Simulation summary

1. AgF2 (silver(II) fluoride) (space group P42/mnm): r2SCAN+D4 density of states within about 0.2 eV of the Fermi level 0.544 states/eV per atom
2. PtRh4Al5 (space group P4/m): r2SCAN density of states within about 0.2 eV of the Fermi level 0.258 states/eV per atom
3. Pt3PdSi4 (space group Pm), under biaxial strain of +1.2% in the (100) plane: PBE density of states within about 0.2 eV of the Fermi level 0.237 states/eV per atom, energy relative to the unstrained cell 3.930 meV/atom, mean in-plane stress, positive in tension 3.175 GPa
4. EuCd2As2 (space group P-3m1): PBE (remark: doubtful) density of states within about 0.2 eV of the Fermi level 0.283 states/eV per atom, spin polarisation near the Fermi level 85.01 %
5. HfPtTe4 (space group P2/m), at a pressure of 2 GPa: rVV10 density of states within about 0.2 eV of the Fermi level 0.408 states/eV per atom
6. Ca2Pb3Sn3 (space group P-4m2): r2SCAN+D3(BJ) density of states within about 0.2 eV of the Fermi level 0.337 states/eV per atom
7. CsCoCl3 (cesium cobalt trichloride) (space group P63/mmc), AFM, alternating (0001) planes: PBE density of states within about 0.2 eV of the Fermi level 1.302 states/eV per atom, largest spin moment on one atom 2.389 μB, energy relative to the ferromagnetic start 127.2 meV per Co atom; vs experiment: CsCoCl3 (P63/mmc): ordered moment 3.11 μB (for Co, extrapolated to 0 K, by neutron diffraction, on a single crystal)
8. TaNb2CN2 (space group Immm), under biaxial strain of -1.5% in the (001) plane: PBE density of states within about 0.2 eV of the Fermi level 0.425 states/eV per atom, energy relative to the unstrained cell 9.087 meV/atom, mean in-plane stress, positive in tension -8.921 GPa
9. IrPtSi2 (space group P21/m), under biaxial strain of -1.2% in the (001) plane: PBE density of states within about 0.2 eV of the Fermi level 0.133 states/eV per atom, energy relative to the unstrained cell 4.958 meV/atom, mean in-plane stress, positive in tension -4.478 GPa
10. MnFeNi6 (space group P4/mmm), (100) plane strained biaxially by +1.5%, remaining dimensions unchanged: LDA density of states within about 0.2 eV of the Fermi level 0.717 states/eV per atom, spin polarisation near the Fermi level -42.43 %, largest spin moment on one atom 3.500 μB
11. La2RuAlO6 (space group P4/mmm), at a pressure of 5 GPa: PBEsol density of states within about 0.2 eV of the Fermi level 0.316 states/eV per atom, spin polarisation near the Fermi level -16.94 %, largest spin moment on one atom 0.424 μB
12. ZrPd4AuZn2 (space group R-3m): PBEsol density of states within about 0.2 eV of the Fermi level 0.549 states/eV per atom
13. ordered Hf0.8Ti0.2C (space group R-3m): SCAN density of states within about 0.2 eV of the Fermi level 0.129 states/eV per atom
14. V4CrN5 (space group I4/m): r2SCAN density of states within about 0.2 eV of the Fermi level 0.652 states/eV per atom, spin polarisation near the Fermi level 21.53 %, largest spin moment on one atom 2.611 μB
15. WVS4 (space group P-6m2), under biaxial strain of -2% in the (0001) plane: SCAN density of states within about 0.2 eV of the Fermi level 0.131 states/eV per atom, spin polarisation near the Fermi level -48.55 %, largest spin moment on one atom 0.939 μB
16. Mo3CrN4 (space group P2/m), +3% biaxial strain in the (001) plane: PBEsol (remark: doubtful) density of states within about 0.2 eV of the Fermi level 0.549 states/eV per atom, energy relative to the unstrained cell 34.57 meV/atom, mean in-plane stress, positive in tension 18.83 GPa